Computed values

BaCa4Cu2N4 in P4/ncc, #130
functional: DFT (r2SCAN)
elastic shear modulus: 33.1 GPa
tensile modulus: 85.8 GPa
Poisson's ratio (μ): 0.30
crystal density: 3.80 g/cm^3
bulk modulus: 69.4 GPa
universal anisotropy: 0.43

ScHfCu4 in P4/mmm, #123
functional: DFT (r2SCAN)
elastic shear modulus: 52.5 GPa
tensile modulus: 139 GPa
Poisson's ratio (μ): 0.32
crystal density: 8.91 g/cm^3
bulk modulus: 129 GPa
universal anisotropy: 1.7

CoBe5 in F-43m
functional: DFT (r2SCAN)
elastic shear modulus: 146 GPa
tensile modulus: 332 GPa
Poisson's ratio (μ): 0.14
crystal density: 3.61 g/cm^3
bulk modulus: 154 GPa
universal anisotropy: 0.02
experiment: CoBe5 (phase not stated): density = 3.446 g/cm³ (X-ray density)

WMoCo6 in P-6m2
functional: DFT (r2SCAN)
elastic shear modulus: 128 GPa
tensile modulus: 326 GPa
Poisson's ratio (μ): 0.28
crystal density: 11.4 g/cm^3
bulk modulus: 243 GPa
universal anisotropy: 0.14

yttrium dioxycarbonate in Cmcm, #63
functional: DFT (r2SCAN)
elastic shear modulus: 57.2 GPa
tensile modulus: 151 GPa
Poisson's ratio (μ): 0.32
crystal density: 4.62 g/cm^3
bulk modulus: 137 GPa
universal anisotropy: 0.85

FeCo3 in I4/mmm, #139
functional: DFT (r2SCAN)
elastic shear modulus: 66.6 GPa
tensile modulus: 180 GPa
Poisson's ratio (μ): 0.35
crystal density: 8.74 g/cm^3
bulk modulus: 202 GPa
universal anisotropy: 5.1

AgSb2TeSe3 in R-3m, #166
functional: r2SCAN+rVV10
elastic shear modulus: 9.4 GPa
tensile modulus: 26.6 GPa
Poisson's ratio (μ): 0.42
crystal density: 5.94 g/cm^3
bulk modulus: 54.8 GPa
universal anisotropy: 1.7

Rb2Cu(SO4)2·6H2O in P21/c, #14
functional: DFT (r2SCAN)
elastic shear modulus: 10.2 GPa
tensile modulus: 27.1 GPa
Poisson's ratio (μ): 0.33
crystal density: 2.61 g/cm^3
bulk modulus: 26.7 GPa
universal anisotropy: 0.79
experiment: density = 2.57 g/cm³

ordered Hf0.5Zr0.5P in P-3m1, #164
functional: DFT (r2SCAN)
elastic shear modulus: 87.7 GPa
tensile modulus: 219 GPa
Poisson's ratio (μ): 0.25
crystal density: 7.51 g/cm^3
bulk modulus: 146 GPa
universal anisotropy: 0.61

CuMg6CoO8 in P4/mmm, #123
functional: r2SCAN+U
elastic shear modulus: 117 GPa
tensile modulus: 286 GPa
Poisson's ratio (μ): 0.23
crystal density: 4.40 g/cm^3
bulk modulus: 175 GPa
universal anisotropy: 0.13

Sr3Pd2Sn4 in C2/m, #12
functional: DFT (r2SCAN)
elastic shear modulus: 29.3 GPa
tensile modulus: 73.9 GPa
Poisson's ratio (μ): 0.26
crystal density: 6.47 g/cm^3
bulk modulus: 48.1 GPa
universal anisotropy: 0.38

Na4Mg(SCN)6 in P-31c, #163
functional: DFT (r2SCAN)
elastic shear modulus: 8.9 GPa
tensile modulus: 21.8 GPa
Poisson's ratio (μ): 0.23
crystal density: 1.74 g/cm^3
bulk modulus: 13.4 GPa
universal anisotropy: 0.47

RhPt3 in I4/mmm, #139
functional: DFT (r2SCAN)
elastic shear modulus: 90.2 GPa
tensile modulus: 242 GPa
Poisson's ratio (μ): 0.34
crystal density: 19.1 g/cm^3
bulk modulus: 253 GPa
universal anisotropy: 0.48
experiment: RhPt3 (alloy, Fm-3m): Young's modulus = 201.3 GPa (compiled from Darling)

MgPd2Cu in Fm-3m
functional: DFT (r2SCAN)
elastic shear modulus: 53.7 GPa
tensile modulus: 142 GPa
Poisson's ratio (μ): 0.33
crystal density: 8.78 g/cm^3
bulk modulus: 137 GPa
universal anisotropy: 1.7

Ca3RhIn3Sn2 in P-62m, #189
functional: DFT (r2SCAN)
elastic shear modulus: 31.6 GPa
tensile modulus: 80.1 GPa
Poisson's ratio (μ): 0.27
crystal density: 5.92 g/cm^3
bulk modulus: 57.1 GPa
universal anisotropy: 0.34

FePtSnO6 in P42nm, #102
functional: r2SCAN+U
elastic shear modulus: 84.9 GPa
tensile modulus: 225 GPa
Poisson's ratio (μ): 0.33
crystal density: 7.66 g/cm^3
bulk modulus: 213 GPa
universal anisotropy: 2.1

Y2NiS in Cmcm
functional: DFT (r2SCAN)
elastic shear modulus: 44.4 GPa
tensile modulus: 114 GPa
Poisson's ratio (μ): 0.28
crystal density: 5.34 g/cm^3
bulk modulus: 86.7 GPa
universal anisotropy: 0.57

Ta2Mn3Sn in P63/mmc
functional: DFT (r2SCAN)
elastic shear modulus: 93.5 GPa
tensile modulus: 228 GPa
Poisson's ratio (μ): 0.22
crystal density: 11.3 g/cm^3
bulk modulus: 134 GPa
universal anisotropy: 0.09

Y3Ir2Ge3 in Cmcm, #63
functional: DFT (r2SCAN)
elastic shear modulus: 56.6 GPa
tensile modulus: 146 GPa
Poisson's ratio (μ): 0.29
crystal density: 8.96 g/cm^3
bulk modulus: 115 GPa
universal anisotropy: 0.06

GdIn3 in Pm-3m, #221
functional: DFT (r2SCAN)
elastic shear modulus: 30.6 GPa
tensile modulus: 78.4 GPa
Poisson's ratio (μ): 0.28
crystal density: 8.38 g/cm^3
bulk modulus: 59.6 GPa
universal anisotropy: 0.02

AgTe2S in Cm, #8
functional: r2SCAN+rVV10
elastic shear modulus: 13.5 GPa
tensile modulus: 36.1 GPa
Poisson's ratio (μ): 0.34
crystal density: 6.34 g/cm^3
bulk modulus: 35.9 GPa
universal anisotropy: 2.1

CrSbSe3 in P21/m
functional: r2SCAN+rVV10
elastic shear modulus: 18.7 GPa
tensile modulus: 47.7 GPa
Poisson's ratio (μ): 0.28
crystal density: 5.63 g/cm^3
bulk modulus: 31.9 GPa
universal anisotropy: 2.3

Zr2CuAu3Al2 in P3m1
functional: DFT (r2SCAN)
elastic shear modulus: 57.8 GPa
tensile modulus: 153 GPa
Poisson's ratio (μ): 0.33
crystal density: 10.4 g/cm^3
bulk modulus: 146 GPa
universal anisotropy: 0.02

Ag5ScF8 in C2
functional: DFT (r2SCAN)
elastic shear modulus: 7.6 GPa
tensile modulus: 21.9 GPa
Poisson's ratio (μ): 0.44
crystal density: 5.98 g/cm^3
bulk modulus: 56.3 GPa
universal anisotropy: 3.0